{"compound": "SnSiO4", "space_group": "I-4, no. 82", "method": "DFT (PBEsol)", "remark": "without LO-TO splitting", "highest phonon wavenumber at q = 0 (without LO–TO splitting) [cm-1]": 938}
{"compound": "InTe", "space_group": "Fm-3m, no. 225", "method": "DFT (PBEsol)", "remark": "without LO-TO splitting", "highest phonon wavenumber at q = 0 (without LO–TO splitting) [cm-1]": 90}
{"compound": "RuNiAl2", "space_group": "Fm-3m", "method": "PET-OMAD-S (machine-learned potential)", "remark": "without LO-TO splitting", "highest phonon wavenumber at q = 0 (without LO–TO splitting) [cm-1]": 343}
{"compound": "MoTaW2", "space_group": "P4mm", "method": "SevenNet-0 (machine-learned potential)", "remark": "without LO-TO splitting", "highest phonon wavenumber at q = 0 (without LO–TO splitting) [cm-1]": 160}
{"compound": "GeSiC2", "space_group": "R3m, no. 160", "system": "(0001) plane strained biaxially by +3%", "method": "DFT (PBEsol)", "remark": "without LO-TO splitting", "highest phonon wavenumber at q = 0 (without LO–TO splitting) [cm-1]": 904}
{"compound": "vacancy-ordered double perovskite Cs2TeI6", "method": "MACE-MPA-0 (machine-learned potential)", "remark": "without LO-TO splitting", "highest phonon wavenumber at q = 0 (without LO–TO splitting) [cm-1]": 150}
{"compound": "TiRu3Ta2", "space_group": "P-3m1, no. 164", "method": "MACE-MPA-0 (machine-learned potential)", "remark": "without LO-TO splitting", "highest phonon wavenumber at q = 0 (without LO–TO splitting) [cm-1]": 210}
{"compound": "rhombohedral NaN3", "method": "DFT (PBEsol)", "remark": "without LO-TO splitting", "highest phonon wavenumber at q = 0 (without LO–TO splitting) [cm-1]": 2251}
{"compound": "Al2AsSb", "space_group": "P-4m2, no. 115", "system": "(001)-plane biaxial strain: +2%, cell clamped out of plane", "method": "PET-OMat-S (machine-learned potential)", "remark": "without LO-TO splitting", "highest phonon wavenumber at q = 0 (without LO–TO splitting) [cm-1]": 333}
{"compound": "beta-LiAg", "space_group": "Pm-3m, no. 221", "system": "(110) plane strained biaxially by +1%", "method": "r2SCAN meta-GGA", "remark": "without LO-TO splitting", "highest phonon wavenumber at q = 0 (without LO–TO splitting) [cm-1]": 329}
{"compound": "rock-salt KBr", "expt.": "KBr (Fm-3m): highest zone-centre phonon 115 cm⁻¹ (film, far-infrared transmission)", "method": "DFT (PBE)", "remark": "without LO-TO splitting", "highest phonon wavenumber at q = 0 (without LO–TO splitting) [cm-1]": 101}
{"compound": "w-BN", "space_group": "P63mc, no. 186", "expt.": "BN (hexagonal, P63/mmc): highest zone-centre phonon 1370 cm⁻¹ (Lorentz oscillator parameters from literature infrared data)", "method": "PET-OMAD-S (machine-learned potential)", "remark": "without LO-TO splitting", "highest phonon wavenumber at q = 0 (without LO–TO splitting) [cm-1]": 1132}
{"compound": "W2PtAl5", "space_group": "P4/mmm, no. 123", "method": "PET-MAD-S 1.6 (machine-learned potential)", "remark": "without LO-TO splitting", "highest phonon wavenumber at q = 0 (without LO–TO splitting) [cm-1]": 359}
{"compound": "Mg2SiO4", "space_group": "Fd-3m, no. 227", "system": "+1.6% [001] uniaxial strain", "expt.": "unstrained Mg2SiO4 (spinel, Fd-3m): highest zone-centre phonon 837 cm⁻¹ (powder, micro-Raman)", "method": "DFT (PBEsol)", "remark": "without LO-TO splitting", "highest phonon wavenumber at q = 0 (without LO–TO splitting) [cm-1]": 804}
{"compound": "NbW3", "space_group": "Pm-3m, no. 221", "method": "PET-MAD-S 1.6 (machine-learned potential)", "remark": "without LO-TO splitting", "highest phonon wavenumber at q = 0 (without LO–TO splitting) [cm-1]": 258}
{"compound": "HfSiC2", "space_group": "P-4m2, no. 115", "method": "vdW-DF-cx", "remark": "without LO-TO splitting", "highest phonon wavenumber at q = 0 (without LO–TO splitting) [cm-1]": 756}
{"compound": "Pt2Si", "space_group": "I4/mmm, no. 139", "system": "(001) plane strained biaxially by +1.5%", "method": "PET-MAD-S 1.6 (machine-learned potential)", "remark": "without LO-TO splitting", "highest phonon wavenumber at q = 0 (without LO–TO splitting) [cm-1]": 313}
{"compound": "AgHgS", "space_group": "Cmcm, no. 63", "method": "PET-OMAD-S (machine-learned potential)", "remark": "without LO-TO splitting", "highest phonon wavenumber at q = 0 (without LO–TO splitting) [cm-1]": 304}
{"compound": "AgAuI2", "space_group": "I4/mcm, no. 140", "method": "PET-OMat-S (machine-learned potential)", "remark": "without LO-TO splitting", "highest phonon wavenumber at q = 0 (without LO–TO splitting) [cm-1]": 169}
{"compound": "ZnGeN2", "space_group": "R3m, no. 160", "expt.": "ZnGeN2 (Pna21): highest zone-centre phonon 785.9 cm⁻¹ (single crystal, polarized micro-Raman)", "method": "PET-OMAD-S (machine-learned potential)", "remark": "without LO-TO splitting", "highest phonon wavenumber at q = 0 (without LO–TO splitting) [cm-1]": 764}
{"compound": "WC-type NbN", "system": "(11-20)-plane biaxial strain: +2%, cell clamped out of plane", "method": "PET-OMAD-S (machine-learned potential)", "remark": "without LO-TO splitting", "highest phonon wavenumber at q = 0 (without LO–TO splitting) [cm-1]": 489}
{"compound": "rock-salt LaTe", "space_group": "Fm-3m", "method": "DFT (PBEsol)", "remark": "without LO-TO splitting", "highest phonon wavenumber at q = 0 (without LO–TO splitting) [cm-1]": 156}
{"compound": "Ru2RhPt", "space_group": "P4mm, no. 99", "method": "DFT (PBEsol)", "remark": "without LO-TO splitting", "highest phonon wavenumber at q = 0 (without LO–TO splitting) [cm-1]": 226}
{"compound": "In2GaN3", "space_group": "Immm", "method": "PET-OMat-S+D3(BJ) (machine-learned potential)", "remark": "without LO-TO splitting", "highest phonon wavenumber at q = 0 (without LO–TO splitting) [cm-1]": 535}
{"compound": "AlB2-type HfB2", "method": "PET-OMAD-S (machine-learned potential)", "remark": "without LO-TO splitting", "highest phonon wavenumber at q = 0 (without LO–TO splitting) [cm-1]": 762}
{"compound": "full-Heusler LiIrGa2", "system": "at 12 gigapascals", "method": "PET-OMAD-S (machine-learned potential)", "remark": "without LO-TO splitting", "highest phonon wavenumber at q = 0 (without LO–TO splitting) [cm-1]": 415}
{"compound": "zinc-blende InAs", "space_group": "F-43m, no. 216", "expt.": "highest zone-centre phonon 214.8 cm⁻¹", "method": "PET-OMAD-S (machine-learned potential)", "remark": "without LO-TO splitting", "highest phonon wavenumber at q = 0 (without LO–TO splitting) [cm-1]": 209}
{"compound": "O3-LiCoO2", "expt.": "highest zone-centre phonon 595 cm⁻¹ (rhombohedral layered, Raman spectroscopy)", "method": "DFT (PBEsol)", "remark": "without LO-TO splitting", "highest phonon wavenumber at q = 0 (without LO–TO splitting) [cm-1]": 586}
{"compound": "NaCl-type CdS", "expt.": "CdS (F-43m): highest zone-centre phonon 246 cm⁻¹ (film, 4.1 nm, 100 K, in situ resonant Raman)", "method": "DFT (PBEsol)", "remark": "without LO-TO splitting", "highest phonon wavenumber at q = 0 (without LO–TO splitting) [cm-1]": 143}
{"compound": "alpha-Ti", "space_group": "P63/mmc, no. 194", "system": "(0001) plane strained biaxially by -0.8%", "method": "r2SCAN meta-GGA", "remark": "without LO-TO splitting", "highest phonon wavenumber at q = 0 (without LO–TO splitting) [cm-1]": 173}
{"compound": "delafossite CuRhO2", "space_group": "R-3m", "method": "DFT (PBEsol)", "remark": "without LO-TO splitting", "highest phonon wavenumber at q = 0 (without LO–TO splitting) [cm-1]": 688}
{"compound": "LaRuC", "space_group": "P4/nmm, no. 129", "method": "r2SCAN meta-GGA", "remark": "without LO-TO splitting", "highest phonon wavenumber at q = 0 (without LO–TO splitting) [cm-1]": 477}